{"formula": "GeSe", "sg": "R-3m", "case": "holes", "xc": "HSE06 with spin–orbit coupling", "Seebeck coefficient at 600 K (doping 1e+18 per cm³) [μV/K]": -94, "Seebeck coefficient at 600 K (doping 1e+19 per cm³) [μV/K]": 93, "Seebeck coefficient at 600 K (doping 1e+20 per cm³) [μV/K]": 139}
{"formula": "ordered GaSb0.75As0.25", "sg": "P-43m", "xc": "HSE06 with spin–orbit coupling", "undoped conductivity over relaxation time (300 K) [×10¹⁸ per Ω m s]": 0.0056, "undoped conductivity over relaxation time (600 K) [×10¹⁸ per Ω m s]": 0.19, "undoped conductivity over relaxation time (900 K) [×10¹⁸ per Ω m s]": 0.79}
{"formula": "CsSi(P2O7)F", "sg": "P21", "xc": "r2SCAN", "strongest Raman line [cm-1]": 500, "strongest Raman line percent of area": 7, "strongest Raman line efficiency [×10⁻⁹ per cm per sr]": 8.3, "total Raman efficiency [×10⁻⁹ per cm per sr]": 110, "mean electronic permittivity": 2.35}
{"formula": "ScNbPt2Sn2", "sg": "Pmn21", "xc": "r²SCAN with spin–orbit coupling", "remark": "The undoped crystal's own electrons and holes change the coefficient by 10 μV/K or more up to 10¹⁸ per cm³ at 600 K and up to 10¹⁹ at 900 K, and the second set's often at heavier doping and lower temperature too. Those values, of which some even have their sign reversed, hang on the gap, and on giving electrons and holes the same relaxation time. HSE06 gives these bands a gap of 0.88 eV", "undoped conductivity over relaxation time (c, 300 K) [×10¹⁸ per Ω m s]": 4.4e-05, "undoped conductivity over relaxation time (c, 600 K) [×10¹⁸ per Ω m s]": 0.031, "undoped conductivity over relaxation time (c, 900 K) [×10¹⁸ per Ω m s]": 0.35}
{"formula": "NaNbS2", "sg": "P6_3/mmc", "case": "holes", "xc": "HSE06 with spin–orbit coupling", "Seebeck coefficient at 600 K (doping 1e+18 per cm³) [μV/K]": 522, "Seebeck coefficient at 600 K (doping 1e+19 per cm³) [μV/K]": 327, "Seebeck coefficient at 600 K (doping 1e+20 per cm³) [μV/K]": 152, "Seebeck coefficient at 600 K (doping 1e+21 per cm³) [μV/K]": 83}
{"formula": "BaHfS3", "sg": "Pnma", "xc": "r2SCAN", "mean phonon frequency (Ba) [cm-1]": 76, "mean phonon frequency (Hf) [cm-1]": 113, "mean phonon frequency (S) [cm-1]": 218}
{"formula": "ε-TaN", "sg": "P-62m", "case": "at 600 K", "xc": "r2SCAN", "median speed (heat carriers along the best direction) [km/s]": 1.5, "median lifetime (heat carriers along the best direction) [ps]": 55}
{"formula": "NdYb3S6", "sg": "P2_1/m", "case": "at 300 K", "xc": "r²SCAN+rVV10", "cubic forces at classical thermal displacements percent of harmonic": 20, "four phonon percent of heat carrying phonons scattering": 6, "tunnelling percent of conductivity": 4}
{"formula": "V6Ni16Si7 G-phase", "xc": "r2SCAN", "remark": "without LO-TO splitting", "top optical phonon [cm-1]": 493}
{"formula": "PtO2N2", "sg": "R-3m", "xc": "r²SCAN+rVV10", "highest phonon frequency [cm-1]": 2411, "mean phonon frequency [cm-1]": 453, "Debye temperature of the mean phonon frequency [K]": 870, "widest phonon gap [cm-1]": 1765, "zero point energy [meV/atom]": 84.3, "isochoric specific heat at 298 K [J/(g K)]": 0.362}
{"formula": "Sr2Ti6O11N2", "sg": "Cm", "xc": "HSE06", "electronic permittivity": 5.01, "refractive index": 2.24, "birefringence": 0.153, "reflectance below the gap": 0.146, "electronic polarisability [Å³ per formula unit]": 35.8}
{"formula": "AuScO3", "sg": "Cmmm", "xc": "r2SCAN", "remark": "without LO-TO splitting", "top optical phonon [cm-1]": 777}
{"formula": "NiMnCr2O6", "sg": "R3", "xc": "r²SCAN+U", "remark": "without LO-TO splitting", "top optical phonon [cm-1]": 656}
{"formula": "Cs2GeF6", "sg": "Fm-3m", "experiment": "highest zone-centre phonon 614 cm⁻¹ (powder, Raman)", "xc": "r2SCAN", "remark": "without LO-TO splitting", "top optical phonon [cm-1]": 598}
{"formula": "SrCaZnAsP", "sg": "Cmc2_1", "xc": "r2SCAN", "elastic constant (C11) [GPa]": 125, "elastic constant (C12) [GPa]": 39.5, "elastic constant (C13) [GPa]": 26.5, "elastic constant (C22) [GPa]": 96.0, "elastic constant (C23) [GPa]": 34.2, "elastic constant (C33) [GPa]": 67.5}
{"formula": "Mo4Ni2C", "sg": "Fd-3m", "xc": "r2SCAN", "rms displacement along one axis at 0 K (Mo) [Å]": 0.033, "rms displacement along one axis at 0 K (Ni) [Å]": 0.039, "rms displacement along one axis at 0 K (C) [Å]": 0.052}